DFT results

Crystal	Space group	Case	Theory	Remark	Result	measured
SnInAgS4	P4122	-	r2SCAN meta-GGA	-	heat of formation -0.56 eV per atom	-
Mn3TeO6	R-3	-	r2SCANh	-	max. atomic moment 4.18 μB; saturation magnetisation μ_0M_s 0.00 T; ferromagnetic stabilization energy relative to the lowest competing magnetic order -18 meV per magnetic atom	-
Sc3SbTe2	Immm	-	r2SCAN+rVV10	-	density 5.62 g/cm^3; E_hull (compound itself excluded from the hull) 42 meV atom⁻¹; E_coh 4.68 eV per atom; electronic density of states at the Fermi level N(E_F) 0.62 per eV per atom	-
Li8RhO6	R-3	-	HSE06 hybrid DFT	-	computed minimum vertical gap between the valence and conduction bands 1.75 eV; computed E_gap with SO coupling 1.74 eV	-
SmCsTe2	P63/mmc	-	r2SCAN+rVV10	-	heat of formation -1.68 eV per atom	-
Sr3As4	Fdd2	-	Boltzmann equation in r2SCAN	-	r2SCAN BTE coherent share of κ_lat at 300 K 9.11 %; κ_L anisotropy (max/min) at 300 K from the r²SCAN phonon BTE 1.11; lowest directional κ_L at 300 K (r2SCAN) 1.56 W/(m K); mean relative spectral width of the phonon modes at 300 K from Boltzmann transport theory at the r²SCAN level 1.78 %; BTE-calculated mean phonon thermal conductivity κ_ph at 300 K using the r²SCAN functional 1.63 W/(m K)	-
CuAu-I ordered In0.5Ga0.5As	-	-	HSEsol	-	computed E_g 0.70 eV	In0.5Ga0.5As (alloy, F-43m): band gap = 0.72 eV (polycrystal, 300 K, direct, n = 5e16 to 2.5e18 cm-3, photoconductivity)
InPtPr (10-11) surface	P-62m	-	r2SCAN meta-GGA	-	specific surface energy 1.17 J/m²	-
ScGeTe3	P21/m	-	r2SCAN+rVV10, from the Fermi surface	-	average plasma frequency ω_p 2.28 eV	-
Tl2Li2GeTe4 (0 1 1) surface	Ibam	-	r2SCAN meta-GGA	-	specific surface energy 0.18 J/m²	-
Ba3Ga3NbSi2O14	P321	-	r2SCAN meta-GGA	-	volume per atom 14.3 A^3/atom	-
Co6Si2B	P-62m	-	r2SCAN meta-GGA	-	ρ_0λ 21.6 10⁻¹⁶ Ω m²; (ρλ)_min (best transport axis) 8.3 10⁻¹⁶ Ω m²; product of bulk resistivity and mean free path along the least favourable axis 109.2 10⁻¹⁶ Ω m²; current spin polarisation (positive for majority spin) 0.00 %	-
CeS2Br2	C2/m	-	r2SCAN+rVV10	-	net magnetization 0.00 μ_B/atom	-
Ca2PO3N	Pnma	-	r2SCAN meta-GGA	-	density 3.33 g/cm^3; E_hull (compound itself excluded from the hull) -13 meV atom⁻¹; E_coh 5.63 eV per atom	-
Nb2Te4O13	P-1	-	r2SCAN meta-GGA	-	modulus of rigidity 36 GPa; Young modulus 84 GPa	-
Mo2CuTmO8	I-4	-	HSE06 hybrid DFT	4f levels left out	computed minimum vertical gap between the valence and conduction bands 2.08 eV	-
ZrPt8	I4/mmm	-	r2SCAN meta-GGA	-	modulus of rigidity 85 GPa; Young modulus 229 GPa	-
AcRh2Sn2	P4/nmm	(001) surface	r2SCAN meta-GGA	-	specific surface energy 1.27 J/m²	-
In4Se3	Pnnm	-	r2SCAN meta-GGA	-	computed Kane energy parameter of the lowest vertical band-to-band transition 1.83 eV	-
Ho4C2As	Cmcm	-	r2SCAN meta-GGA	4f levels left out	computed E_g 0.00 eV	-
Ga2Sr3O6	I4/mmm	-	r2SCANh	-	net magnetization 0.00 μ_B/atom	-
WFe2O6	P42/mnm	temperature: 300	r2SCAN+U	-	Γ_4ph/Γ_total of heat-carrying phonons at 300 K (r2SCAN+U, BTE) 10.6 %; phonon mean free path at 50% cumulative lattice thermal conductivity at 300 K (BTE, r2SCAN+U) 26.8 nm; gain in phonon thermal conductivity at 300 K with a single isotope per element (r2SCAN with a Hubbard U) 0.53 %	-
Cu2LiSe2	P-3m1	-	r2SCAN meta-GGA	-	Drude plasma frequency calculated with r2SCAN 3.06 eV; line resistivity at 8 nm linewidth and 300 K (square cross-section, r2SCAN) 59.4 uOhm cm; phonon-limited electrical resistivity at 77 K from the Ziman formula 9.27 uOhm cm; Drude relaxation time at 300 K (r2SCAN) 10.2 fs; temperature coefficient of the phonon-limited resistivity at 300 K in r2SCAN 0.354 % per K; ρ_max/ρ_min over crystal directions in r2SCAN 1.77	-
Sc4CP2	R-3m	-	r2SCAN meta-GGA	-	volume-normalized absorption cross-section of a small spherical particle in water, averaged over λ = 400–700 nm 15.3 μm² per μm³	-
Ti5Si4 (2 1 0) surface	P41212	-	r2SCAN meta-GGA	-	specific surface energy 2.13 J/m²	-
Na2MnS2	Ibam	-	Boltzmann equation in r2SCAN+rVV10	without scattering by spins	κ_L anisotropy (max/min) at 300 K from the r²SCAN phonon BTE 1.56; κ_lat along the lowest-conductivity axis (T = 300 K, BTE, r²SCAN) 1.52 W/(m K); r²SCAN+rVV10 κ_l,avg at T = 300 K 2.03 W/(m K)	-
Ca2SnO4	Cmce	-	HSE06 hybrid DFT	-	electronic dielectric constant 3.44; frequency of the lowest-lying optic mode at the zone centre -133 cm-1; maximum phonon frequency ω_max at Γ (with NAC) 759 cm-1	-
In3AlO6	Ia-3	-	DD-r2SCANH with spin-orbit coupling	-	bandgap difference (lowest direct − fundamental, DD-r2SCANH) 0.15 eV	-
BaGeS3	P21/c	-	r2SCAN meta-GGA	-	κ_lat along the a axis at 300 K from the phonon Boltzmann equation in r2SCAN 0.55 W/(m K); lattice contribution to the thermal conductivity along b at 300 K (Boltzmann transport, r2SCAN meta-GGA) 1.14 W/(m K); κ_L along c at 300 K (r2SCAN-BTE) 0.74 W/(m K); Λ at κ_cum/κ_L = 0.5 (r2SCAN phonon BTE, 300 K) 19.2 nm; average lattice thermal conductivity κ_L at 300 K without isotope scattering (Boltzmann transport equation, r2SCAN) 0.81 W/(m K); four-phonon scattering fraction for heat-carrying modes at 300 K from the Boltzmann transport equation with r2SCAN 13.9 %	-
RbGaSe2O8	P321	-	HSE06 hybrid DFT	-	computed E_g 4.83 eV	-
Cr5Si3	I4/mcm	-	r2SCAN meta-GGA	-	volume per atom 12.2 A^3/atom	volume = 12.18 Å³/atom (diffraction)
In5Te6	C2/m	-	Meep, on r2SCAN+rVV10	-	wire-grid polarizer extinction ratio at 193 nm 15.0 dB; wire-grid polarizer transmittance at 193 nm 26 %	-